{"compound": "Cu2As", "space_group": "P4/nmm, no. 129", "system": "P_As, with 12.5% phosphorus", "method": "PBEsol", "length of lattice vector a [Å]": 3.732, "c-axis length [Å]": 5.846, "mean dopant-site bond length (CN = 9) [Å]": 2.489, "relative change in mean atomic volume [%]": -1.113}
{"compound": "PtS", "space_group": "P42/mmc, no. 131", "system": "As_S, -0.75% biaxial strain in the (001) plane, 1/16 doping", "method": "PBEsol", "length of lattice vector a [Å]": 3.449, "c-axis length [Å]": 6.161, "mean dopant-site bond length (CN = 4) [Å]": 2.372, "relative change in mean atomic volume [%]": 0.895}
{"compound": "rutile MoO2", "experiment": "a = 4.847, c = 2.814 Å (diffraction); MoO2 (distorted rutile, P21/c): density 6.47 g/cm³", "method": "PBE", "length of lattice vector a [Å]": 4.670, "c-axis length [Å]": 3.200, "ρ_calc [g/cm3]": 6.088, "average nearest-neighbor distance ⟨d_NN⟩ [Å]": 2.013, "minimum distance between any two atoms [Å]": 2.013}
{"compound": "ordered Ga0.5Al0.5As", "space_group": "R3m, no. 160", "method": "PBE", "length of lattice vector a [Å]": 4.069, "c-axis length [Å]": 39.81}
{"compound": "SnSSe", "space_group": "P3m1, no. 156", "system": "Br_S (site 1 of 5), with 20% bromine", "method": "PBE+D3(BJ)", "length of lattice vector a [Å]": 3.785, "c-axis length [Å]": 29.82, "mean dopant-site bond length (CN = 3) [Å]": 2.962, "relative change in mean atomic volume [%]": 2.876}
{"compound": "ordered Ge2.5Si0.5N4", "space_group": "R-3m, no. 166", "method": "r2SCAN", "length of lattice vector a [Å]": 5.760, "c-axis length [Å]": 14.09}
{"compound": "ordered Nb0.5Ta0.5Si", "space_group": "Pmm2, no. 25", "system": "As_Si (next to 2 Nb, 6 Si and 4 Ta), with 12.5% arsenic", "method": "PBEsol", "length of lattice vector a [Å]": 3.232, "cell length b [Å]": 3.894, "c-axis length [Å]": 5.030, "mean dopant-site bond length (CN = 12) [Å]": 2.881, "relative change in mean atomic volume [%]": 1.246}
{"compound": "LiSn2As2", "system": "thin film exposing the (11-20) face, thickness: approx. 8 Å", "method": "PBEsol", "length of lattice vector a [Å]": 6.900, "cell length b [Å]": 8.615, "average nearest-neighbor distance ⟨d_NN⟩ [Å]": 2.664, "out-of-plane distance between the outermost atoms [Å]": 6.086}